Calculated properties

HSE06 predicts that MoRu2RhAl2 (space group P4mm) has an average volume per atom of 13.5 Å³/atom. r²SCAN gives Pt2Al (space group Fm-3m) an average volume per atom of 16.1 Å³/atom. LC-ωPBE gives CaLa2VO6 (space group R-3) an average volume per atom of 13.2 Å³/atom. PBEsol gives Cu4Al3 (space group Immm) an average volume per atom of 12.8 Å³/atom. PET-OMat-S (machine-learned potential) gives ReFe2Ni (space group P4/mmm) (at 2.5 GPa) (remark: doubtful: it relaxed to a cell whose proportions differ from the given one's by over 8%) an average volume per atom of 11.5 Å³/atom. SCAN predicts that Au3Cu (space group Pm-3m) has an average volume per atom of 15.7 Å³/atom. In the lab, Au3Cu (Pm-3m) shows a volume of 17.07 Å³/atom (diffraction). PBEsol predicts that Zr2CSn MAX phase has an average volume per atom of 17.6 Å³/atom. LDA gives In2Al3As4Sb (space group Cm) an average volume per atom of 25.4 Å³/atom. SCAN+rVV10 predicts that Fr2KLuI6 (space group Fm-3m) has an average volume per atom of 48.1 Å³/atom. MS-PBEl gives ScSe (space group P63/mmc) an average volume per atom of 20.8 Å³/atom. Experimentally, ScSe (Fm-3m) has a volume of 20.09 Å³/atom (diffraction). r²SCAN predicts that NaC2Se2 (space group C2/m) has an average volume per atom of 25.1 Å³/atom. HISS+SOC gives Ag2TiSeTe2 (space group Cmc21) an average volume per atom of 29.6 Å³/atom.